Simulation summary

F₄MnNa (space group C2/m)
functional: r²SCAN+U+rVV10
mean atomic volume: 12.7 Å3/atom
measured: F4MnNa (P21/c): volume 12.78 Å³/atom (diffraction)

BIr₂O₅ (space group C2/c)
functional: DFT (PBEsol)
mean atomic volume: 9.6 Å3/atom

GdK₂O₄Tl (space group R3̄m)
functional: DFT (r2SCAN)
mean atomic volume: 16.2 Å3/atom

B₂BaF₂O₃ (space group P31m)
functional: hybrid DFT (HSE06)
mean atomic volume: 11.0 Å3/atom

Mg₃RuTb₂ (space group P4/mmm)
functional: DFT (r2SCAN)
mean atomic volume: 23.7 Å3/atom

Tl4SnSe3S (space group P-1)
functional: DFT (r2SCAN)
mean atomic volume: 32.1 Å3/atom

B₄OsW (space group P6̄m2)
functional: DFT (PBE)
mean atomic volume: 9.3 Å3/atom

NaHF2 (space group I-4m2), no spin
functional: DFT (PBE)
mean atomic volume: 16.8 Å3/atom
measured: NaHF2 (R-3m): volume 11.98 Å³/atom (diffraction)

AlH₆Li₂Na (space group R3̄)
functional: DFT (r2SCAN)
mean atomic volume: 9.5 Å3/atom

spinel MgO₄Rh₂
functional: DFT (r2SCAN)
mean atomic volume: 11.2 Å3/atom
measured: volume 11.08 Å³/atom (diffraction)

ordered Be₃As₀.₅P₁.₅ (space group P4₂/nmc)
functional: r²SCAN+rVV10
mean atomic volume: 13.5 Å3/atom

AlO₃Sb (space group R3̄)
functional: rev-vdW-DF2
mean atomic volume: 14.3 Å3/atom

Gd₃Pd₂ (space group P4/mbm)
functional: DFT (r2SCAN)
mean atomic volume: 24.6 Å3/atom

Cs3LiPb4 (space group P-4m2)
functional: DFT (r2SCAN)
mean atomic volume: 47.5 Å3/atom

VFe6Ge6 (space group P6/mmm)
functional: DFT (PBE)
mean atomic volume: 13.4 Å3/atom

YBiUO6 (space group P3m1)
functional: r²SCAN+rVV10
mean atomic volume: 13.3 Å3/atom

BaHfO₈P₂ (space group P3̄m1)
functional: DFT (r2SCAN)
mean atomic volume: 15.0 Å3/atom

Li9Sm2Tl5 (space group C2)
functional: DFT (r2SCAN)
mean atomic volume: 20.6 Å3/atom

Cr₂Na₂O₆Si (space group Cm)
functional: DFT (PBE)
mean atomic volume: 10.8 Å3/atom

Au₃BrSe₂Tl₂ (space group C2/m)
functional: r²SCAN+rVV10
mean atomic volume: 28.6 Å3/atom

Sr2FeUO6 (space group P21/c)
functional: r²SCAN+U
mean atomic volume: 14.1 Å3/atom

KNp₂O₆ (space group P4/mmm)
functional: DFT (r2SCAN)
mean atomic volume: 16.4 Å3/atom

perovskite KNiF3 (space group Pm-3m)
functional: r²SCAN+rVV10
mean atomic volume: 12.6 Å3/atom

AlAsO₃ (space group P6₃22)
functional: r²SCAN+rVV10
mean atomic volume: 12.3 Å3/atom